PbCdBr4 (P2/m, #10) by rev-vdW-DF2 → bulk modulus 17 GPa
In4PSb3 (Pmm2) by LDA → bulk modulus 51 GPa
Pb4SSe2Te (Pmmm) by PBEsol → bulk modulus 53 GPa
ZrVN2 (P4/mmm), on the lattice of ZrTiN2 by PBE → bulk modulus 212 GPa
Cs2NaScF6 (Fm-3m, #225) by LDA → bulk modulus 52 GPa
TiMo (Cmmm, #65) by EAM (force field) (remark: doubtful: it relaxed to a cell whose proportions differ from the given one's by over 8%) → bulk modulus 167 GPa
mercury(II) telluride (P3_221, #154) by r2SCAN → bulk modulus 13 GPa [lab value: HgTe (zincblende, F-43m): bulk modulus 43 GPa]
GdPt5 (P6/mmm, #191) by PET-OMat-S (machine-learned potential) → bulk modulus 180 GPa
delta-H4NBr by PBEsol → bulk modulus 24 GPa [lab value: H4NBr (solid, Pm-3m): bulk modulus 16.6 GPa]
TiSn2S5Se (P3m1) by PBE+D3(BJ) → bulk modulus 39 GPa
chromium(II) telluride (Fm-3m, #225) by PBE → bulk modulus 60 GPa [lab value: CrTe (P63/mmc): bulk modulus 45.2 GPa]
ZrSi7C8 (Pm, #6) by PBEsol → bulk modulus 205 GPa
TiNbMo2 (P2/m, #10) by PET-OMAD-S (machine-learned potential) → bulk modulus 185 GPa
CsRbSnF6 (P3m1, #156) by PET-MAD-S 1.6 (machine-learned potential) → bulk modulus 28 GPa
TaNbCN (P3m1) by PET-OMat-S (machine-learned potential) → bulk modulus 306 GPa
cubic cadmium(II) selenide (F-43m, #216) by r²SCAN+D4 → bulk modulus 53 GPa [lab value: CdSe (P63mc): bulk modulus 53 GPa]
cesium hexachlororhenate(IV) (Fm-3m, #225) by r2SCAN → bulk modulus 13 GPa
PbSnS2 (P4/mmm, #123), using the PbSnSe2 cell parameters by PW91 → bulk modulus 34 GPa
delta-AuSn (P6_3/mmc, #194) by PBEsol → bulk modulus 90 GPa
Fe2CoNi (I4/mmm, #139) by MACE-MPA-0 (machine-learned potential) → bulk modulus 150 GPa
CsCl-type iron monosilicide by PBEsol → bulk modulus 257 GPa [lab value: bulk modulus 225 GPa (powder, experimental equation of state to 67 GPa)]
CeCuGeH (P-3m1, #164), using the CeCuSnH cell parameters by SevenNet-l3i5+D3(BJ) (machine-learned potential) → bulk modulus 53 GPa
In2ClBr (P4/mmm, #123) by WC → bulk modulus 32 GPa
InLiO (P4/mmm, #123) by PBEsol → bulk modulus 78 GPa
Co3Pb2 (R-3m) by PET-OMat-S (machine-learned potential) → bulk modulus 67 GPa
platinum by revTPSS → bulk modulus 291 GPa [lab value: bulk modulus 277 GPa (298 K)]
V6AlP (Pm-3, #200) by SevenNet-l3i5 (machine-learned potential) → bulk modulus 178 GPa
Ba4ICl7 (Pm, #6) by PET-OMat-S (machine-learned potential) → bulk modulus 27 GPa
brucite-type MnH2O2 by rev-vdW-DF2 (remark: not the ground state) → bulk modulus 52 GPa [lab value: bulk modulus 41 GPa (powder, neutron diffraction under pressure)]
Pb2TiSnO6 (P4/mmm) by MACE-MPA-0 (machine-learned potential) → bulk modulus 161 GPa
trigonal tellurium (P3_221, #154) by SevenNet-0 (machine-learned potential) (remark: doubtful: it relaxed to a cell whose proportions differ from the given one's by over 8%) → bulk modulus 52 GPa [lab value: bulk modulus 23 GPa (298 K, isothermal)]
KMgScN2 (P-4m2, #115) by PBE+rVV10L → bulk modulus 48 GPa